Ga7AlTe2Se6 (space group P3m1, trigonal); MN12-SX; theoretical band gap 1.48 eV
TaVNi4 (space group Pmmn); HISS; N(E) within ~0.4 eV of EF 0.301 states/eV per atom
Au2Ga2Se3S (space group Fmm2); r2SCAN; formation energy from the elements -0.17 eV atom⁻¹
2H-NbSe2 (space group P63/mmc), +1% uniaxial strain along [11-20]; r2SCAN+D3(BJ); N(E) within ~0.2 eV of EF 0.935 states/eV per atom; strain energy Es 0.840 meV per atom; σ_uniaxial (tensile > 0) 1.235 GPa
TaMo2B2 (space group P4/mbm, tetragonal), +1.6% biaxial strain in the (001) plane; HSE06; V/N 11.9 A^3/atom
C3H5N9 (space group P-1, triclinic), -2% biaxial strain in the (001) plane; rVV10 (remark: doubtful); hole eff. mass (directional harmonic avg.) 5.354 mₑ
Ag4SiGeS6 (space group P1), +1% uniaxial strain along [100]; PBEsol; theoretical band gap 0.66 eV
wolframite-type ScTaO4, +2.4% uniaxial strain along [010], other dimensions held; TM (remark: doubtful); average electron effective mass 2.54 mₑ
CsH3Cu2S2O10 (space group C2/m, monoclinic); PBEsol; bulk modulus K 24 GPa
Al4Te3S3 (space group Cm); vdW-DF-C09; theoretical lowest direct band-gap energy E_dir 2.328 eV
Mo3Co2Cu3 (space group P-62m, hexagonal); r2SCAN; formation energy from the elements 0.31 eV atom⁻¹
WTeO6 (space group Cmmm, orthorhombic), -1.6% biaxial strain in the (100) plane; PET-MAD-S 1.6 (machine-learned potential); strain energy Es 12.10 meV per atom; direction-averaged in-plane stress σip (positive for tension) -8.393 GPa
Sn2PbS3 (space group I4/mmm, tetragonal), on the lattice of Sn2HgS3; r2SCAN+rVV10; single-crystal elastic constant C44 11.78 GPa; Poisson's ratio νH in the Hill approximation 0.327
NaCdF3 (space group Pm-3m, cubic); PBEsol; bulk modulus K 64 GPa
Ba2NiAg3Si2 (space group P3m1, trigonal), at 2 GPa; PBEsol; V/N 22.3 A^3/atom
beta-As2Te3, +0.75% biaxial strain in the (0001) plane; rev-vdW-DF2; V/N 28.3 A^3/atom; vs experiment: unstrained As2Te3 (C2/m): volume 28.45 Å³/atom (diffraction)
Rh4Pt6NiRu (space group P-1), on the lattice of Rh4Co6NiRu; HSE12s; theoretical band gap 0.00 eV
In4GaN5 (space group I-4); PET-OMat-S (machine-learned potential); formation energy from the elements -0.06 eV atom⁻¹
TaNb3C2N2 (space group P3m1, trigonal); MACE-MPA-0 (machine-learned potential); formation energy from the elements -0.61 eV atom⁻¹
C2H10N2O5 (space group P2_12_12, orthorhombic), at 8 GPa; rVV10 (remark: without LO-TO splitting); highest-frequency Γ mode without LO–TO splitting 3220 cm-1
α-TeO2 (space group P4_12_12, tetragonal), +1% biaxial strain in the (001) plane; PET-OMat-S (machine-learned potential); V/N 16.0 A^3/atom; vs experiment: unstrained TeO2 (P41212): volume 14.66 Å³/atom (diffraction)
TiSe2 (space group P6_3mc, hexagonal), -1% biaxial strain in the (0001) plane; r2SCAN+D3(BJ); N(E) within ~0.2 eV of EF 0.268 states/eV per atom; strain energy Es 2.452 meV per atom; direction-averaged in-plane stress σip (positive for tension) -1.479 GPa
Pt5SSe4Te5 (space group P3m1, trigonal), +0.5% biaxial strain in the (0001) plane; r2SCAN+D3(BJ); N(E) within ~0.4 eV of EF 0.338 states/eV per atom; strain energy Es 0.612 meV per atom; direction-averaged in-plane stress σip (positive for tension) 0.895 GPa
IrRh6In (space group P4/mmm, tetragonal), +3% uniaxial strain along [001]; r2SCAN; lattice parameter a 3.824 angstrom; lattice constant c 8.038 angstrom; volumetric mass density 13.06 g/cm3; mean nearest-neighbor separation 2.692 angstrom; minimum first-shell distance around Ir 2.689 angstrom; longest Ir bond length in the first coordination shell 2.704 angstrom